Simulation summary

formula & space group & system & theory & remark & result & experimental value \\
\hline
Zn$_3$Se$_2$Te & P3m1, No. 156 & - & PET-MAD-S 1.6 (machine-learned potential) & - & Hill-averaged shear modulus G$_H$ 27.31 GPa; Hill-averaged Young's modulus 70.36 GPa; single-crystal elastic constant C11 92.75 GPa; single-crystal elastic constant C12 39.15 GPa; single-crystal elastic constant C13 30.85 GPa; single-crystal elastic constant C33 111.6 GPa & - \\
Pb5Se3Te2 & C2/m & - & PBEsol & - & mean atomic volume 30.3 Å3/atom & - \\
Sc3BSn & Pm-3m & - & MACE-MPA-0 (machine-learned potential) & - & longitudinal wave speed c$_L$ in a polycrystal 5.896 km/s; transverse sound velocity v$_t$ of the polycrystalline aggregate 3.737 km/s; Θ$_D$ (elastic) 451.2 K & - \\
Ni-Cu compound NiCu$_4$ & R$\bar{3}$m, No. 166 & shear strain of +2.4% between the [1$\bar{1}$00] and [0001] directions & PBEsol & doubtful & τ 1.282 GPa & - \\
Cs2FI & R-3m & - & r²SCAN+D3(BJ) & doubtful: it includes the strain energy of another functional's geometry & formation enthalpy -2.36 eV/atom & - \\
Ta3VS10 & P4mm & at 4 GPa & PBE & - & mean atomic volume 30.7 Å3/atom & - \\
MoGaAs & I4mm & +1.6% biaxial strain in the (110) plane & PBE & - & N(E) within ~0.2 eV of E$_F$ 0.234 states/eV per atom; average v$_F$ 3.569 10⁵ m/s & - \\
Cu-Zr compound CuZr & Pm$\bar{3}$m, No. 221 & - & PBEsol & - & crystallographic density D$_x$ 7.659 g/cc; average nearest-neighbor distance 2.793 Å; lattice parameter a 3.225 Å; d$_{min}$(Cu–any atom) 2.793 Å & a = 3.256 Å (reference value quoted for comparison with XRD); CuZr (amorphous): density 7.404 g/cm³ \\
MnSeTe & P2$_1$/c, No. 14 & - & PBEsol & - & lattice parameter a 6.112 Å; b-axis lattice constant 6.163 Å; unit-cell edge length c 6.236 Å; crystallographic density D$_x$ 7.415 g/cc; average nearest-neighbor distance 2.469 Å; cell angle beta (conventional cell) 94.25 degrees & - \\
β-MoB & Cmcm & - & optB88-vdW & - & N(E) within ~0.2 eV of E$_F$ 0.454 states/eV per atom; average v$_F$ 5.799 10⁵ m/s & - \\
ordered InTe$_{0.5}$Se$_{0.5}$ & P4/mmm, No. 123 & at a pressure of 1.5 GPa & rev-vdW-DF2 & - & mean atomic volume 25.6 Å3/atom & - \\
zinc tin oxide (ZnSnO$_2$) & P4mm, No. 99 & at a pressure of 6 GPa & rev-vdW-DF2 & - & m$_e$* 0.43 mₑ & - \\